Simulation summary

Crystal, Symmetry, System, Functional, Remark, Result, measured
La₂VNiO₆ (lanthanum vanadium nickel oxide), R3̄, (0001) plane strained biaxially by -1%, r2SCAN, not the ground state, a 5.515 Å; length of lattice vector c 13.28 Å; crystal density 6.888 g cm⁻³; mean distance to the closest neighbouring atom 2.028 Å; d_min(La–first shell) 2.402 Å; longest La–X distance (X = first-shell neighbor) 2.402 Å, -
C₁₄H₁₀Al₂Cl₄O₄, P1̄, -, r²SCAN+D3(BJ), -, a 7.211 Å; cell length b 8.513 Å; length of lattice vector c 8.677 Å; crystal density 1.640 g cm⁻³; mean distance to the closest neighbouring atom 1.294 Å, "a = 7.189, b = 8.683, c = 8.918 Å (100 K, X-ray diffraction, on the paper's own axes)"
CoPd₂PtSe₆ (cobalt palladium platinum selenide), R3̄, -, r2SCAN, -, a 6.369 Å; length of lattice vector c 16.64 Å; crystal density 8.018 g cm⁻³; mean distance to the closest neighbouring atom 2.447 Å, -
W₃NbSe₈ (tungsten niobium selenide), P6̄m2, -, r²SCAN+D3(BJ), -, a 3.337 Å; length of lattice vector c 25.98 Å; crystal density 8.457 g cm⁻³; mean distance to the closest neighbouring atom 2.546 Å, -
Mn3NP, Cmcm, no spin, r2SCAN, -, a 2.939 Å; length of lattice vector c 6.870 Å; crystal density 7.111 g cm⁻³; mean distance to the closest neighbouring atom 1.961 Å, -
1T-VSe2, P-3m1, at 0.5 GPa, rVV10, -, a 3.406 Å; length of lattice vector c 6.130 Å; crystal density 5.632 g cm⁻³; mean distance to the closest neighbouring atom 2.516 Å; d_min(V–first shell) 2.516 Å; longest V–X distance (X = first-shell neighbor) 2.516 Å, "VSe2 (CdI2 type, P-3m1) at ambient pressure: a = 3.36 Å"
Zr₄ZnC₂Bi, P6̄m2, -, r2SCAN, -, a 3.393 Å; length of lattice vector c 14.38 Å; crystal density 7.682 g cm⁻³; mean distance to the closest neighbouring atom 2.503 Å; d_min(Bi–first shell) 3.143 Å; longest Bi–X distance (X = first-shell neighbor) 3.393 Å, -
diiron silicide, P4/mmm, without spin polarization, PBEsol, -, a 2.663 Å; length of lattice vector c 8.613 Å; crystal density 7.602 g cm⁻³; mean distance to the closest neighbouring atom 2.343 Å, Fe2Si (phase not stated): density 7 g/cm³